Compound & Symmetry & Case & Functional & Remark & Result & experiment \\
\hline
cubic PW & Fm-3m & - & r2SCAN meta-GGA & - & DOS near E_F (about ±0.2 eV) 0.986 states/eV per atom; mean Fermi velocity ⟨v_F⟩ 5.539 10⁵ m/s & - \\
Ag & Im-3m & - & DFT (PBE) & doubtful: it includes the strain energy of another functional's geometry & energy relative to hcp 23.25 meV atom⁻¹ & - \\
zinc-blende AsIn & - & under biaxial strain of -1.6% in the (001) plane & DFT-LDA & - & average volume per atom 27.0 A^3/atom & unstrained AsIn (F-43m): volume 27.79 Å³/atom (diffraction) \\
wurtzite AlAs & P63mc & - & PET-OMat-S (machine-learned potential) & without LO-TO splitting & ω_max(Γ) 351 1/cm & AlAs (zinc blende, F-43m): highest zone-centre phonon 363 cm⁻¹ (Raman) \\
hexagonal BLi & P6_3/mmc & [0001], [1-100] shear strain component = +2.25% & RPBE & - & DOS near E_F (about ±0.2 eV) 0.150 states/eV per atom; mean Fermi velocity ⟨v_F⟩ 5.680 10⁵ m/s; strain-induced change in total energy 0.154 meV atom⁻¹; shear stress 0.195 GPa & - \\
trigonal Au3Co2In3 & P3m1 & ε_[0001] = +3%, uniaxial & DFT-LDA & doubtful & strain-induced change in total energy 0.857 meV atom⁻¹ & - \\
tetragonal SeTeZn2 & P-4m2 & under biaxial strain of +0.5% in the (100) plane & DFT-LDA & - & calculated E_g^dir 0.719 eV & unstrained ZnSe0.5Te0.5 (alloy, F-43m): band gap 2.12 eV \\
trigonal Mg4S2SeTe & P3m1 & - & DFT (PBEsol) & - & average volume per atom 25.9 A^3/atom & - \\
SnWO5 & C2 & - & DFT (PBEsol) & - & formation enthalpy -1.89 eV atom⁻¹ & - \\
orthorhombic O9Pb3TiZr2 & Cmmm & - & WC & - & calculated band gap 2.52 eV & - \\
SrMnPt & Pmc21 & - & DFT (PBE) & - & magnetic moment 0.00 μB per atom & - \\
orthorhombic C3Ta2V & Immm & - & DFT (PBEsol) & - & DOS near E_F (about ±0.2 eV) 0.423 states/eV per atom & - \\
orthorhombic Al3Ga & Cmmm & - & PET-OMat-S (machine-learned potential) & - & G_VRH 15.53 GPa; E_Hill 43.12 GPa; Hill-averaged Poisson ratio 0.389; longitudinal sound velocity v_l (polycrystalline) 4.796 km s⁻¹; transverse acoustic velocity v_T in polycrystalline form 2.046 km s⁻¹; Debye temperature derived from elastic moduli 268.5 K & - \\
trigonal CCrTaTi & P-3m1 & - & DFT (PBE) & doubtful: it includes the strain energy of another functional's geometry & formation enthalpy -0.12 eV atom⁻¹ & - \\
calcite-type GaBO3 & R-3c & -3% biaxial strain in the (0001) plane & DFT (PBE) & - & average volume per atom 8.6 A^3/atom & unstrained GaBO3 (R-3c): volume 8.53 Å³/atom (100 K, diffraction) \\
cubic Al4P3Sb & P-43m & ε_[001] = -1%, uniaxial & AM05 & without LO-TO splitting & ω_max(Γ) 405 1/cm & - \\
rhombohedral AgAuInPd & R-3m & - & r2SCAN meta-GGA & - & DOS near E_F (about ±0.2 eV) 0.294 states/eV per atom & - \\
alpha-quartz SiO2 & P3221 & -0.5% biaxial strain in the (0001) plane & Tersoff (force field) & - & average volume per atom 13.7 A^3/atom & unstrained SiO2 (P3121): volume 12.58 Å³/atom (diffraction) \\
monoclinic O8TiV3 & P2/m & under 15 GPa pressure & rSCAN & - & magnetic moment 0.25 μB per atom & - \\
cubic La2O3 & Ia-3 & - & SevenNet-l3i5+D3(BJ) (machine-learned potential) & - & average volume per atom 18.2 A^3/atom & volume 18.62 Å³/atom (diffraction) \\
ReSeTe & - & atomically thin sheet, using the WSeTe cell parameters & r2SCAN meta-GGA & - & DOS near E_F (about ±0.2 eV) 1.125 states/eV per atom & - \\
hexagonal O3ScY & P6_3/mmc & under 6 GPa pressure & DFT (PBE) & - & average volume per atom 13.7 A^3/atom & - \\
tetragonal CaCu2O2 & I4_1/amd & ε_[110] = -0.8%, uniaxial & DFT-LDA & - & strain-induced change in total energy 0.172 meV atom⁻¹; uniaxial stress (+ tensile, − compressive) -0.568 GPa & - \\
tetragonal CaO6PbTi2 & I-42m & - & DFT (PBEsol) & doubtful & directionally averaged hole effective mass (harmonic mean) 1.085 m0 & - \\
trigonal AlGaN2 & P3m1 & P3m1 site ordering, fraction of unlike pairs = 50% & SevenNet-0 (machine-learned potential) & - & average volume per atom 11.2 A^3/atom & - \\
Sn2Ge2SeTe3 & Cm & +1.6% uniaxial strain along [001], other dimensions held & AM05 & - & conduction-band effective mass 0.18 m0 & - \\
α-Fe & - & - & DFT (PBEsol) & - & average volume per atom 11.0 A^3/atom & volume 11.77 Å³/atom (300 K, diffraction) \\
monoclinic AuI4Li & P2_1/c & under biaxial strain of +1% in the (001) plane & PBE+D3(BJ) & - & calculated band gap 0.49 eV & - \\
orthorhombic BiO6Pb2Ta & Amm2 & under biaxial strain of +3% in the (100) plane & HSE06@PBE & - & calculated E_g^dir 3.088 eV & - \\
Au & Fm-3m & - & r2SCAN meta-GGA & - & average volume per atom 17.8 A^3/atom & volume 16.96 Å³/atom (diffraction) \\
MoSe4W & - & atomically thin sheet & SCAN & - & CBM depth below vacuum 3.75 eV & - \\
rhombohedral NiSi4V & R-3m & - & DFT (PBE) & - & DOS near E_F (about ±0.2 eV) 0.556 states/eV per atom & - \\